{"compound": "ScCoFeGe2", "space_group": "I-4m2", "system": "-0.75% biaxial strain in the (001) plane", "method": "r²SCAN", "density of states within about 0.2 eV of the Fermi level [states/eV per atom]": 0.537, "energy relative to the unstrained cell [meV/atom]": 1.406, "mean in-plane stress, positive in tension [GPa]": -1.949}
{"compound": "La3Zn2Sn", "space_group": "P4/mmm", "method": "GGA-PBEsol", "lowest optical phonon at the zone centre (negative if imaginary) [cm⁻¹]": 55.78}
{"compound": "Cd3S2Te", "space_group": "P3m1", "method": "r²SCAN", "remark": "doubtful", "lattice thermal conductivity along the c axis at 300 K [W/(m K)]": 4.218}
{"compound": "MgAu2Al", "space_group": "P63/mmc", "method": "r²SCAN", "phonon-limited resistivity at 300 K [μΩ cm]": 5.8}
{"compound": "Ba2SrH3O3Br3", "space_group": "R3", "system": "+2% uniaxial strain along [11-20]", "method": "GGA-PBEsol", "remark": "without LO-TO splitting", "top optical phonon [cm-1]": 3586}
{"compound": "hexagonal diamond Si", "space_group": "P63/mmc", "method": "QSGW", "calculated band gap [eV]": 1.04, "experiment": "band gap = 1.2 eV (4-layer polytype, optical transmission)"}
{"compound": "MgCuAgSiSe4", "space_group": "I-4", "method": "LDA", "volume [Å³/atom]": 22.6}
{"compound": "ZnGeN2", "space_group": "I-42d", "method": "GGA-PBEsol", "bulk modulus [GPa]": 182}
{"compound": "Ca2LaNbO6", "space_group": "R3", "system": "(0001) in-plane biaxial strain of +2%, no out-of-plane cell relaxation", "method": "HSE", "calculated band gap [eV]": 5.29}
{"compound": "AgAl", "space_group": "Cmme", "method": "r²SCAN", "remark": "doubtful", "density of states within about 0.2 eV of the Fermi level [states/eV per atom]": 0.232}
{"compound": "Mg2YSi2", "space_group": "I4/mmm", "method": "PET-MAD-S 1.6 (machine-learned potential)", "energy of formation [eV/atom]": -0.43}
{"compound": "Cd2Rh2Ge", "space_group": "C2/m", "method": "r²SCAN", "lattice constant a [Å]": 9.113, "lattice constant b [Å]": 5.695, "lattice constant c [Å]": 3.711, "density [g/cm³]": 9.501, "mean distance to the nearest neighbour [Å]": 2.562, "mean distance from Cd to its 6 nearest neighbours [Å]": 2.866}
{"compound": "Li2CaTiO4", "space_group": "I-42m", "method": "r²SCAN", "hole mass (harmonic mean over directions) [m_e]": 3.070}
{"compound": "SrPtSi2", "space_group": "R-3m", "method": "HSE", "volume [Å³/atom]": 20.7}
{"compound": "Ag2CdSiSe2Te2", "space_group": "C2", "method": "r²SCAN", "mean electron mass [m_e]": 0.11}
{"compound": "Ca2MgH6", "space_group": "P-3m1", "method": "PBEsol+D3(BJ)", "lowest optical phonon at the zone centre (negative if imaginary) [cm⁻¹]": -540.5}
{"compound": "La2Cu2SbP", "space_group": "P-6m2", "system": "in the La2Pt2SbP lattice", "method": "HISS", "calculated band gap [eV]": 0.00}
{"compound": "Tl2SeSO5", "space_group": "P1", "system": "in the Cs2SeSO5 lattice", "method": "GGA-PBEsol", "lowest optical phonon at the zone centre (negative if imaginary) [cm⁻¹]": 17.55}
{"compound": "Cd2Zn2SSe3", "space_group": "P3m1", "method": "MACE-MPA-0 (machine-learned potential)", "lowest optical phonon at the zone centre (negative if imaginary) [cm⁻¹]": 29.35}
{"compound": "Nb2PtAl3", "space_group": "Cmmm", "method": "TM", "volume [Å³/atom]": 15.7}
{"compound": "Na2O", "space_group": "P42/mnm", "method": "r²SCAN", "energy of formation [eV/atom]": -1.34, "experiment": "Na2O (Fm-3m): formation enthalpy = -414.22 kJ/mol, or -1.431 eV/atom (298.15 K)"}
{"compound": "CrNi2Ag", "space_group": "P4/mmm", "system": "P = 5 GPa", "method": "r²SCAN", "lattice constant a [Å]": 2.570, "lattice constant c [Å]": 7.256, "density [g/cm³]": 9.609, "mean distance to the nearest neighbour [Å]": 2.467, "shortest distance from Ag to its first shell of neighbours [Å]": 2.570, "longest distance from Ag to its first shell of neighbours [Å]": 2.709}
{"compound": "Cu2CrS4", "space_group": "I-42m", "system": "at 8 GPa", "method": "r2SCAN+rVV10", "calculated smallest direct gap [eV]": 0.689}
{"compound": "In2Ga3As4Sb", "space_group": "R3m", "system": "biaxial ε∥ = +2%, (0001) plane", "method": "r²SCAN", "lowest optical phonon at the zone centre (negative if imaginary) [cm⁻¹]": 31.78}